Simulation summary

Within EV93, a (110)-oriented surface of tetragonal Zr3Ti2Zn (P4/mmm) (6.4 Å slab) is found to have a calculated band gap of 0.00 eV.
V_Sr^0 (site 1 of 2) in monoclinic Sr3Mg3Ga8 (C2/m) (28-atom supercell, elemental reference states) was studied in PET-OMAD-S (machine-learned potential), where its formation energy equals 2.55 eV.
A (110)-oriented surface of monoclinic Ti4MoBi (C2/m) (12.9 Å slab) was studied in HSEsol, where its density of states within about 0.2 eV of the Fermi level equals 0.509 states/eV per atom.
P_Se in a sheet of PtTa2S4Se2 (1 out of 10) was studied in DFT (LDA) (remark: doubtful), where its work function equals 5.51 eV.
A neutral In vacancy in Rh2InP (Pmmn) (32-atom cell, from the pure elements) was studied in PET-OMAD-S (machine-learned potential), where its formation energy equals 2.23 eV.
A (100)-oriented surface of tetragonal TaW6 (I4/mmm) (6.3 Å slab) was studied in HSE03, where its calculated band gap equals 0.00 eV.
When undoped TiS3 (P21/m) is measured, the band gap is 1.3 eV. Li_S (site 3 of 3) in monoclinic titanium trisulfide (P2_1/m) (1 out of 24) was studied in r²SCAN+rVV10, where its calculated widest gap near the Fermi level equals 0.564 eV and its calculated gap between filled and empty levels equals 0.000 eV.
Within r²SCAN+rVV10, Hf4CoBi2 (I4/mcm) is found to have a formation energy of -0.34 eV per atom.
A (100)-oriented surface of tetragonal Rh3BSn (I4/mcm) (8.6 Å slab) was studied in DFT (r2SCAN), where its surface energy equals 1.70 J/m².
A (001)-oriented surface of tetragonal V4Al5 (I4/mmm) (7.1 Å slab) was studied in DFT-PBEsol, where its surface energy equals 1.88 J/m².
In the lab, MnAl (τ, P4/mmm) shows an ordered moment of 1.94 μB (for Mn). Within PBEsol+SOC, orthorhombic manganese aluminum (Pmma) is found to have a density of states within about 0.4 eV of the Fermi level of 0.667 states/eV per atom, a largest spin moment on one atom of 2.262 μB and a largest orbital moment on one atom, in size of 0.029 μB.
The (010) surface of Zr2AlSi2 (C2/c) (10.4 Å film) was studied in DFT (r2SCAN), where its work function equals 3.76 eV.
A neutral Li interstitial in BaZnO2 (Cmcm) (32-atom cell, from the pure elements) was studied in DFT (r2SCAN), where its formation energy equals 1.73 eV.
A (110)-oriented surface of tetragonal Zr3Fe2Ir (P4/mmm) (4.5 Å slab) was studied in HISS, where its density of states within about 0.2 eV of the Fermi level equals 0.432 states/eV per atom, its spin polarisation near the Fermi level equals 4.92 % and its largest spin moment on one atom equals 3.024 μB.
Within PBEsol+DMFT, a film with its surfaces parallel to the (0001) planes of Li2NiO2 (≈10-Å-thick layer) is found to have a largest lasting moment of a d shell in the paramagnet of 1.886 μB and a largest instantaneous moment of a d shell of 1.915 μB.
hexagonal ZrFeSb (P6_3mc) was studied in r²SCAN+rVV10, where its formation energy equals -0.41 eV per atom.
orthorhombic PbAl2SnO6 (Amm2) was studied in DFT (r2SCAN), where its electron effective mass equals 0.61 electron masses.
Within DFT-PBEsol, a (010)-oriented surface of monoclinic BaSbAs (P2_1/m) (6.4 Å slab) is found to have a work function of 3.36 eV.
Within hybrid DFT (HSE06), monoclinic Cs2KNaAu2As2 (Pm) is found to have a calculated band gap of 1.45 eV.
The (100) surface of VMo5 (Cmmm) (8.8 Å film) was studied in PET-OMat-S (machine-learned potential), where its surface energy equals 2.82 J/m².
monoclinic MgCd2S2Te (Cm) was studied in DFT-PBEsol, where its volume equals 27.0 Å³ per atom.
La_Ba in tetragonal Ba6ZrO8 (I4/mmm) (1 out of 12) was studied in DFT (r2SCAN), where its lattice constant a equals 7.589 Å, its lattice constant c equals 10.72 Å, its mean distance from the doped site to its 6 nearest neighbours equals 2.504 Å and its change in volume per atom equals -1.253 %.
Within r²SCAN+SOC, Ir substituting for Pt (12-fold site) in Pt5InGe (P4/mmm) (1 in 20) is found to have a density of states within about 0.4 eV of the Fermi level of 0.504 states/eV per atom.
In the lab, LuVO4 (I41/amd) shows an optical gap of 3.76 eV (at an unstated temperature, by optical absorption, on a single crystal). Ru substituting for V in zircon-type LuVO4 (I41/amd) (1 in 6) was studied in hybrid DFT (HSE06) (remark: doubtful), where its calculated widest gap near the Fermi level equals 1.453 eV.
tetragonal MgTl2SnS4 (I-42m) was studied in GW (G0W0@HSE06), where its calculated widest gap near the Fermi level equals 1.955 eV and its calculated gap between filled and empty levels equals 1.955 eV.
A (100)-oriented surface of tetragonal WPtAu (P4/nmm) (6.9 Å slab) was studied in r²SCAN+SOC, where its work function equals 4.85 eV.
Within DFT (LDA), Hg_Al in orthorhombic In3Ga3Al2N8 (C222) (1 out of 4) is found to have a calculated widest gap near the Fermi level of 0.633 eV and a calculated gap between filled and empty levels of 0.000 eV.
Within DFT-PBEsol, a (110)-oriented surface of tetragonal CoPt2 (I4/mmm) (3.8 Å slab) is found to have a surface energy of 2.51 J/m².
A (001)-oriented surface of monoclinic MgPd7Sb2As2 (C2/m) (15.0 Å slab) was studied in PET-MAD-S 1.6 (machine-learned potential), where its surface energy equals 1.05 J/m².
Within DFT (r2SCAN), cubic CsLiSeO4 (F-43m) (remark: doubtful) is found to have a hole mass (harmonic mean over directions) of 2.808 m_e.
monoclinic Ge2SbPTe6 (Pm) was studied in r²SCAN+rVV10, where its volume equals 28.6 Å³ per atom.
A (001) film of ZrNb2Mo2 (about 9 Å thick (on the ordered crystal's own axes), with W for the outermost Mo) was studied in hybrid DFT (HSE06), where its work function equals 4.67 eV.